Simulation summary

Q: What does r²SCAN give for Sn3Si7 (space group I-4m2) (+3% uniaxial strain along [110])?
A: The a-axis length is 4.104 Å, the unit-cell parameter c is 28.92 Å, the density is 3.771 g cm⁻³, the nearest-neighbor distance averaged over all atoms is 2.483 Å, the shortest Sn–neighbor distance in the first coordination shell is 2.571 Å and the longest Sn bond length in the first coordination shell is 2.746 Å.

Q: What does PET-OMat-S (machine-learned potential) give for ScCuOTe (space group P4/nmm)?
A: The elastic constant C$_{44}$ is 11.48 GPa, the ν (Hill average) is 0.348, the v$_{L}$ (polycrystal) is 4.232 km/s, the transverse elastic wave velocity in the polycrystal is 2.041 km/s and the Debye temperature from elastic constants is 264.6 K.

Task: estimate the GGA-PBEsol result for Hf$_{2}$TaAu (space group P4/mmm).
Answer: ρ(300 K) 27.6 micro-ohm cm

Task: estimate the PET-MAD-S 1.6+D3(BJ) (machine-learned potential) result for Rb$_{2}$CdF$_{2}$Cl$_{2}$ (space group I4/mmm) (under 6 GPa pressure).
Answer: average volume per atom 20.4 Å^3/atom

Task: estimate the LAK result for Al$_{2}$AuZn$_{3}$ (space group R-3m) (remark: doubtful: it includes the strain energy of another functional's geometry).
Answer: E$_{f}$ 0.13 eV atom⁻¹

Task: estimate the HSE result for KCaScF$_{6}$ (space group P-6).
Answer: average volume per atom 12.4 Å^3/atom

Task: estimate the GGA-PBEsol result for Au$_{2}$Al$_{2}$S$_{2}$TeSe (space group P1).
Answer: ε(0) 10.8

Task: estimate the AM05 result for CuNiSn$_{4}$ (space group R-3m).
Answer: E$_{f}$ -0.12 eV atom⁻¹

Q: What does GGA-PBEsol give for Mg$_{3}$CdHg$_{2}$Te$_{6}$ (space group C2/m)?
A: The lowest q = 0 optical phonon frequency ν$_{opt}$ (minus sign if imaginary) is 25.81 cm⁻¹.

Task: estimate the PET-MAD-S 1.6+D3(BJ) (machine-learned potential) result for In$_{2}$Ga$_{2}$STe$_{3}$ (space group Pm).
Answer: E$_{f}$ -0.49 eV atom⁻¹

Task: estimate the GGA-PBEsol result for Ca$_{4}$Au$_{4}$AsP$_{3}$ (space group Fmm2).
Answer: DOS within ~0.4 eV of E$_{F}$ 0.258 states/eV per atom, isotropic shear modulus μ (Hill approximation) 33.48 GPa, E$_{Hill}$ 87.52 GPa, highest zone-center phonon frequency of the computed cell 347.7 cm⁻¹, mixing enthalpy with respect to P-6m2 CaAuAs and P-6m2 CaAuP 0.284 meV atom⁻¹ and ν (Hill average) 0.307

Task: estimate the GGA-PBEsol result for AgCuAl2S4 (space group I-42m).
Answer: elastic constant C$_{13}$ 71.25 GPa, elastic constant C$_{33}$ 104.5 GPa, elastic constant C$_{44}$ 34.86 GPa, ν (Hill average) 0.356, v$_{L}$ (polycrystal) 5.623 km/s and transverse elastic wave velocity in the polycrystal 2.662 km/s

Task: estimate the r²SCAN result for Pb$_{2}$Zn$_{2}$SSe$_{3}$ (space group R3m) (remark: without LO-TO splitting).
Answer: ω$_{max}$(Γ) 245 cm⁻¹

Task: estimate the GGA-PBEsol result for TiNiCuSi$_{2}$ (space group I-4m2) (in the ZrNiCuSi$_{2}$ lattice).
Answer: DOS within ~0.2 eV of E$_{F}$ 0.383 states/eV per atom

Task: estimate the GGA-PBEsol result for B4PAs2Sb (space group Pmm2).
Answer: average volume per atom 14.1 Å^3/atom

Task: estimate the rSCAN result for MnBeGeSiAs$_{4}$ (space group I-4).
Answer: computed energy gap 0.00 eV

Q: What does LDA give for ZrHf$_{2}$O$_{6}$ (space group Cm) (remark: doubtful: it includes the strain energy of another functional's geometry)?
A: The E$_{f}$ is -3.69 eV atom⁻¹.

Task: estimate the HSE result for Y$_{2}$MoAl$_{3}$ (space group R-3m).
Answer: DOS within ~0.2 eV of E$_{F}$ 0.572 states/eV per atom

Task: estimate the r²SCAN result for CuHg2GaTe4 (space group Cm) (on the lattice of CuHg2InTe4).
Answer: nearest-neighbor distance averaged over all atoms 2.693 Å and average Ga-site bond length (4 nearest neighbors) 2.746 Å

Task: estimate the r2SCAN0 result for NaCaAsO$_{4}$ (space group I-4).
Answer: computed direct band gap 6.479 eV

Task: estimate the r2SCAN+SOC result for Ta$_{2}$NbSi$_{2}$ (space group P4/mbm).
Answer: average volume per atom 15.7 Å^3/atom

Q: What does GGA-PBEsol give for Sb$_{5}$AlN$_{3}$P$_{3}$ (space group P3m1) (in the In$_{5}$AlN$_{3}$P$_{3}$ lattice)?
A: The lowest q = 0 optical phonon frequency ν$_{opt}$ (minus sign if imaginary) is -49.35 cm⁻¹.

Q: What does rVV10 give for As$_{5}$P$_{3}$ (space group P3m1) (uniaxial [11-20] strain of +3%)?
A: The DOS within ~0.2 eV of E$_{F}$ is 0.153 states/eV per atom, the ΔE vs. the undeformed cell is 6.468 meV atom⁻¹ and the σ (uniaxial, tension positive) is 2.671 GPa.

Task: estimate the PET-MAD-S 1.6 (machine-learned potential) result for Rh$_{2}$PdAl (space group I4/mmm).
Answer: E$_{f}$ -0.45 eV atom⁻¹

Q: What does GGA-PBEsol give for Ca$_{2}$ZrO$_{4}$ (space group Pbam)?
A: The ε(0) is 19.4.

Q: What does LDA give for Zn$_{4}$SSe$_{2}$Te (space group Pmm2) (remark: doubtful: it includes the strain energy of another functional's geometry)?
A: The E$_{f}$ is -0.62 eV atom⁻¹.

Q: What does rVV10 give for Pb$_{2}$Sc$_{2}$STe$_{4}$ (space group R3m)?
A: The DOS within ~0.2 eV of E$_{F}$ is 0.199 states/eV per atom, the isotropic shear modulus μ (Hill approximation) is 13.26 GPa, the E$_{Hill}$ is 34.72 GPa, the elastic constant C$_{11}$ is 59.35 GPa, the elastic constant C$_{12}$ is 22.37 GPa and the elastic constant C$_{13}$ is 20.03 GPa.

Task: estimate the GGA-PBEsol result for Sc$_{2}$InYN$_{4}$ (space group Cm).
Answer: directionally averaged hole effective mass (harmonic mean) 0.609 m_e, isotropic shear modulus μ (Hill approximation) 116.5 GPa, E$_{Hill}$ 289.4 GPa, ν (Hill average) 0.242 and v$_{L}$ (polycrystal) 7.618 km/s

Task: estimate the GGA-PBEsol result for BaSi$_{3}$In (space group Fmm2).
Answer: average volume per atom 22.4 Å^3/atom

Q: What does HSE give for Y2RuAgC (space group P4/mmm)?
A: The DOS within ~0.2 eV of E$_{F}$ is 0.367 states/eV per atom.

Task: estimate the PET-MAD-S 1.6 (machine-learned potential) result for NiAs-type AlAs (space group P6$_{3}$/mmc) (biaxial ε$_{∥}$ = +1.2%, (0001) plane).
Answer: average volume per atom 18.5 Å^3/atom
As measured, unstrained AlAs (F-43m) has a volume of 22.67 Å³/atom (diffraction).

Task: estimate the r²SCAN result for SrO$_{2}$ (space group Cmcm).
Answer: computed energy gap 2.94 eV